Simulation summary

According to PBE, a neutral hafnium-on-germanium antisite (site 2 of 2) in HfZrGe2O8 (C2) (24-atom supercell, elemental reference states) (remark: doubtful: it relaxed to a cell whose proportions differ from the given one's by over 8%) has a defect formation enthalpy ΔHf of -5.10 eV.

At the PBE level, an arsenic dopant on an oxygen site (next to 1 Si and 2 Ti) in TiSiO4 (Pmn21) (with 6.25% arsenic) (remark: doubtful: the moment doesn't fit the electron count, so bands are partly filled on this k-mesh) shows a total spin magnetic moment of the cell of 0.599 μB and a largest atomic spin magnetic moment of 0.208 μB.

According to PET-OMAD-S (machine-learned potential), GaP has an average volume per atom of 20.1 Å³ per atom. When it is measured, the volume is 20.24 Å³/atom (diffraction).

According to r2SCAN, Al2B4PN5 (C222) has an average distance from P to its 2 nearest neighbors of 1.864 angstrom.

According to PBE, Cu has an average volume per atom of 11.9 Å³ per atom. Measurements on Cu (Fm-3m) find a volume of 11.60 Å³/atom (diffraction).

According to PBEsol, Ba2TaSnO6 (Fm-3m) has a density ρ of 7.460 g/cc, an average nearest-neighbour interatomic distance of 2.210 angstrom, a lattice parameter a of 8.419 angstrom, an average distance from Sn to its 6 nearest neighbors of 2.220 angstrom and an average distance from Ta to its 6 nearest neighbors of 1.989 angstrom.

At the LDA level, Au2P3TeI2 (Pm) (remark: doubtful: it includes the strain energy of another functional's geometry) shows an enthalpy of formation of 0.03 eV per atom.

At the PBEsol level, the (100) surface of LaNiBN (P4/nmm) (3.8 Å film) shows a D(E) averaged from about 0.2 eV below to about 0.2 eV above EF of 0.550 states/eV per atom.

At the BLYP level, a sheet of Bi4Sb2Te9 shows a VBM depth below vacuum of 4.90 eV.

According to PBEsol, PbGeCSi (P3m1) (remark: without LO-TO splitting) has a maximum zone-center phonon frequency (no LO-TO splitting) of 690 cm⁻¹.

At the PBEsol level, a (0001) film of VSi2 (~8 Å thick, outermost V replaced by Nb) shows a D(E) averaged from about 0.2 eV below to about 0.2 eV above EF of 0.761 states/eV per atom.

At the PBE level, Ni2InSb(1 0 0) surface (Pmn21) (5.7 Å thick) shows a WF of 4.48 eV.